Calculated properties

Task: estimate the r2SCAN+rVV10 result for Zn2TaN3 (space group Cmc21).
Answer: volume per atom 12.5 Å3/atom

Q: What does r2SCAN+rVV10 give for In5Sn2Bi5 (space group C2/m)?
A: The volume per atom is 28.8 Å3/atom.

Measurements on K1.5Na0.5CrO4 (C2/c) find a volume of 15.86 Å³/atom (diffraction).
Task: estimate the DFT-r2SCAN result for ordered K1.5Na0.5CrO4 (space group C2/c).
Answer: volume per atom 15.7 Å3/atom

Q: What does DFT-r2SCAN give for Al2Se2S (space group Cc)?
A: The volume per atom is 24.4 Å3/atom.

Task: estimate the DFT-r2SCAN result for ScPdZn (space group Cmcm).
Answer: volume per atom 17.1 Å3/atom

Measurements on HfNi2 (Fd-3m) find a volume of 13.72 Å³/atom (diffraction).
Task: estimate the DFT-r2SCAN result for HfNi2 (space group I4/mmm).
Answer: volume per atom 13.8 Å3/atom

Task: estimate the DFT-r2SCAN result for Ag3TiSe4 (space group P-43m).
Answer: volume per atom 30.0 Å3/atom

As measured, Nb (Im-3m) has a volume of 18.07 Å³/atom (diffraction).
Task: estimate the DFT-r2SCAN result for hcp niobium metal (no spin).
Answer: volume per atom 18.6 Å3/atom